First-principles data

When RuIrNi (space group P3m1) is calculated with DFT (PBE) (remark: doubtful), the largest atomic spin magnetic moment is 0.176 Bohr magnetons. When HfZrO4 (space group P-4m2) (on the lattice of HfTiO4) is calculated with PBEsol+U (remark: doubtful: the result may have an error that comes from the set-up or the analysis), the electron effective mass is 0.87 m_e. We ran DFT (PBEsol) on BaAl2HfO6 (space group P4/mmm) (at 10 GPa) and found that its electron effective mass is 0.50 m_e. Measurements on unstrained AlTaO4 (Pbcn) find a volume of 10.06 Å³/atom (diffraction). When alumotantite (aluminum tantalate) (-1% biaxial strain in the (100) plane) is calculated with DFT (PBE), the atomic volume is 10 Å³ per atom. As measured, YRh (Pm-3m) has a volume of 19.77 Å³/atom (diffraction). We ran DFT (LDA) on B2 YRh and found that its atomic volume is 19 Å³ per atom. When Ag12Sn3Sb (space group Pmm2) (-0.8% uniaxial strain along [001]) is calculated with DFT (r2SCAN), the density of states within about 0.4 eV of the Fermi energy is 0.248 states/eV per atom, the strain energy per atom is 0.276 meV/atom and the uniaxial tensile stress (negative in compression) is -0.544 GPa. Experiment gives unstrained AgGaS2 (I-42d) a volume of 21.30 Å³/atom (diffraction). When tetragonal silver thiogallate (+2% biaxial strain in the (001) plane) is calculated with DFT (PBE), the atomic volume is 23 Å³ per atom. We ran DFT (PBE) on NbCo2Ti (space group P4/mmm) and found that its atomic volume is 14 Å³ per atom.